Computed values

Formula & Space group & System & Functional & Remark & Result & measured \\
\hline
rhombohedral SrAg$_{4}$SbBi & R3m & - & DFT-PBE & doubtful: it includes the strain energy of another functional's geometry & formation energy -0.2 eV per atom & - \\
trigonal ordered ZnS$_{0.75}$Se$_{0.25}$ & P3m1 & - & DFT-PBE & - & theoretical smallest direct gap 1.442 eV & - \\
trigonal Sn$_{7}$Si$_{5}$ & P3m1 & at 1 GPa & DFT-PBEsol & - & volume 27 Å³ per atom & - \\
β-magnesium diphosphate & - & - & PBE+D3(BJ) & - & volume 11 Å³ per atom & volume 10.69 Å³/atom (diffraction) \\
Mn3SnC & Pm-3m & - & vdW-DF2 & doubtful: it includes the strain energy of another functional's geometry & formation energy 0.3 eV per atom & - \\
trigonal ordered Sn$_{0.5}$Ge$_{0.5}$S$_{2}$ & P3m1 & - & PBE+D3(BJ) & - & theoretical smallest direct gap 0.879 eV & - \\
cubic InCuLi$_{2}$ & Fm-3m & - & DFT-PBE & - & lowest optical phonon at the zone centre (negative if imaginary) 99.74 cm⁻¹ & - \\
cubic calcium sulphate & F-43m & +1% uniaxial strain parallel to [111] & DFT-PBE & without LO-TO splitting & highest zone-center phonon 1057 cm⁻¹ & unstrained CaSO4 (Cmcm): highest zone-centre phonon 1160 cm⁻¹ (Raman) \\
K2Sn2Si2O7 & P-3m1 & - & DFT-PBE & - & density 3.748 g/cm³; mean distance to the nearest neighbour 1.921 Å; lattice constant a 5.635 Å; lattice constant c 7.795 Å; mean distance from the Sn site to its 3 nearest neighbours 2.114 Å & - \\
HfZrSi4 & Amm2 & - & MACE-MPA-0 (machine-learned potential) & - & bulk modulus 145 GPa & - \\
SnTiSe$_{4}$ & - & freestanding sheet & SevenNet-l3i5 (machine-learned potential) & - & formation energy -0.7 eV per atom & - \\
tetragonal Al$_{2}$RhIr & P4/mmm & - & WC & - & density of states within about 0.2 eV of the Fermi level 0.284 states/eV per atom; mean Fermi velocity 4.494 10⁵ m/s & - \\
hexagonal WSeTe & P6$_{3}$mc & (0001) plane strained biaxially by -0.75% & HSE06@PBE & - & theoretical band gap 1.1 eV & - \\
chalcopyrite ZnGeP2 & I-42d & -2% biaxial strain in the (001) plane & PET-MAD-S 1.6 (machine-learned potential) & - & energy relative to the unstrained cell 6.152 meV/atom; mean in-plane stress, positive in tension -2.536 GPa & - \\
tetragonal ordered In$_{0.75}$Ga$_{0.25}$Se & I-42m & - & DFT-r2SCAN & - & volume 27 Å³ per atom & - \\
monoclinic TiNiLiO$_{4}$ & C2/c & - & PBE+U & - & formation energy -2.4 eV per atom & - \\
NbSeSI$_{2}$ & - & freestanding sheet & PBE0@PBE & - & theoretical smallest direct gap 3.001 eV & - \\
orthorhombic PtCoRuSi$_{6}$ & Imm2 & (100) plane strained biaxially by -1% & CHGNet 0.3.0 (machine-learned potential) & doubtful: it relaxed to a cell whose proportions differ from the given one's by over 8% & volume 14 Å³ per atom & - \\
orthorhombic Ir$_{2}$RuTiO$_{8}$ & Pmmm & (001) plane strained biaxially by +2% & DFT-PBE & - & volume 11 Å³ per atom & - \\
LaLuGa2O6 & P4/mmm & - & SevenNet-0 (machine-learned potential) & - & volume 11 Å³ per atom & - \\
2H-Si$_{0.5}$Ge$_{0.5}$ & - & - & PET-OMAD-S (machine-learned potential) & without LO-TO splitting & highest zone-center phonon 400 cm⁻¹ & Si0.5Ge0.5 (diamond-type random alloy, Fd-3m): highest zone-centre phonon 490 cm⁻¹ (film, 300 K, Raman scattering) \\
tetragonal bismuth oxyselenide & I4/mmm & - & GLLB-SC & doubtful & hole mass (harmonic mean over directions) 0.589 m_e & hole mass 0.3 m_e (single crystal, transverse, ARPES) \\
trigonal Al$_{2}$Ga$_{6}$P$_{7}$As & P3m1 & under biaxial strain of +2.25% in the (0001) plane, other dimensions fixed & GFN1-xTB (tight binding) & - & energy relative to the unstrained cell 11.24 meV/atom; mean in-plane stress, positive in tension 3.393 GPa & - \\
Hf2WMo3N6 & P3m1 & at 6 GPa & DFT-r2SCAN & - & density of states within about 0.4 eV of the Fermi level 0.336 states/eV per atom & - \\